## AcAt<sub>3</sub>(0001) in P6<sub>3</sub>/m, film thickness 7.4 Å
sX-LDA results
CBM depth below vacuum: 3.7 eV

## Bi2Se3 in P21/m, (100) surface, 21.7 Å film
r2SCAN+rVV10 results
CBM depth below vacuum: 4.5 eV

## Cs<sub>2</sub>AgCl<sub>7</sub>(010) in I4/mmm, film thickness 7.6 Å
HISS results
CBM depth below vacuum: 5.8 eV

## RhTeCl in C2/m, two-dimensional crystal, 3-layer-thick film
LDA results
CBM depth below vacuum: 4.7 eV

## Cd<sub>2</sub>Zn<sub>3</sub>Se<sub>5</sub>(11-20) in R3m, film thickness 8.2 Å
WC results
CBM depth below vacuum: 4.0 eV

## Sb<sub>4</sub>S<sub>2</sub>SeTe<sub>3</sub> in Cm, two-dimensional crystal, 1-layer-thick film
rVV10 results
remark: doubtful
CBM depth below vacuum: 5.3 eV

## CaNiO<sub>3</sub>(11-20) in R-3c, film thickness 10.6 Å
r2SCAN+rVV10 results
CBM depth below vacuum: 6.5 eV

## RbTiSe<sub>2</sub>, slab cut parallel to the (001) plane, ca. 8 Å thick, in the ordered crystal's own setting, outermost Se sites occupied by S
HISS results
CBM depth below vacuum: 3.1 eV

## RbO<sub>2</sub>F<sub>2</sub>(010) in C2/m, film thickness 8.8 Å
optB86b-vdW results
CBM depth below vacuum: 5.4 eV

## Pd2Se3 in Cmcm, sheet, 2 layers
LDA results
CBM depth below vacuum: 4.7 eV

## ScI3, Y substituting for Sc in a sheet, 1 in 8
r²SCAN results
CBM depth below vacuum: 4.1 eV

## InAs(001) in P4<sub>2</sub>/mnm, film thickness 8.6 Å
mTASK results
CBM depth below vacuum: 3.6 eV
observed: InAs (F-43m): electron affinity 4.9 eV

## BaCF in C2/m, (010) surface, 10.8 Å film
HSE results
CBM depth below vacuum: 0.8 eV

## TlCrOsO<sub>6</sub>(11-20) in P312, film thickness 5.1 Å
EV93 results
CBM depth below vacuum: 4.3 eV

## Tl<sub>2</sub>TeCl<sub>2</sub>Br<sub>4</sub>(001) in C2/m, film thickness 12.1 Å
HSE results
CBM depth below vacuum: 3.9 eV

## HfSn<sub>2</sub>SiO<sub>8</sub>(010) in Immm, film thickness 9.8 Å
LDA results
CBM depth below vacuum: 5.8 eV

## HfO2 in Pmn21, (100) surface, 3.4 Å film
GGA-PBEsol results
CBM depth below vacuum: 3.2 eV
observed: HfO2 (phase not stated): electron affinity 2.5 eV

## delta-LiAlO<sub>2</sub>(110), film thickness 6.9 Å
LAK results
CBM depth below vacuum: 1.8 eV

## Ti2GeO6 in C2/c, (001) surface, 10.1 Å film
LDA results
CBM depth below vacuum: 4.9 eV

## Y2NBi in P4/nmm, (100) surface, 4.5 Å film
r²SCAN results
CBM depth below vacuum: 2.6 eV

## CaTiF<sub>6</sub>, slab cut parallel to the (001) plane, thickness ≈ 8 Å, Cl substituted for the outermost F
GGA-PBEsol results
CBM depth below vacuum: 4.8 eV

## Mo2RuTe4 in P-1, (100) surface, 13.8 Å film
SCAN+rVV10 results
CBM depth below vacuum: 4.4 eV

## α-cristobalite BeF2 in P41212, (001) surface, 5.0 Å film
HSE12 results
CBM depth below vacuum: 1.6 eV

## IrSbS(100) in Pca2<sub>1</sub>, film thickness 12.1 Å
TASK results
CBM depth below vacuum: 4.3 eV

## ZrSnS<sub>2</sub>Se<sub>2</sub> in Pmn2<sub>1</sub>, two-dimensional crystal, 1-layer-thick film
rVV10 results
CBM depth below vacuum: 6.1 eV

## Mg<sub>2</sub>Sc<sub>2</sub>MnS<sub>6</sub>, slab cut parallel to the (110) plane, slab thickness of about 10 Å, surface indexed in the ordered cell
BLYP results
CBM depth below vacuum: 3.7 eV

## RbTlAu<sub>2</sub>I<sub>4</sub>(010) in I222, film thickness 12.8 Å
LDA results
CBM depth below vacuum: 3.5 eV

## SnF<sub>3</sub>(001) in Fm-3m, film thickness 13.0 Å
LDA results
CBM depth below vacuum: 5.3 eV

## tetragonal KBH<sub>4</sub>(100), film thickness 7.0 Å
HSE results
CBM depth below vacuum: 1.0 eV

## Cd<sub>2</sub>SeTe(100) in P4/nmm, film thickness 8.3 Å
LDA results
CBM depth below vacuum: 4.2 eV

## Sr2ScO3Cl in P4/nmm, (100) surface, 6.1 Å film
GGA-PBEsol results
CBM depth below vacuum: 1.8 eV

## RbSrCl3 in Pnma, (001) surface, 3.8 Å film
HISS results
CBM depth below vacuum: 1.7 eV